orthorhombic SiC in Pmma, #51; DFT-LDA; calculated energy band gap 0.0 eV; vs expt.: SiC (4H polytype, P63mc): band gap 3.26 eV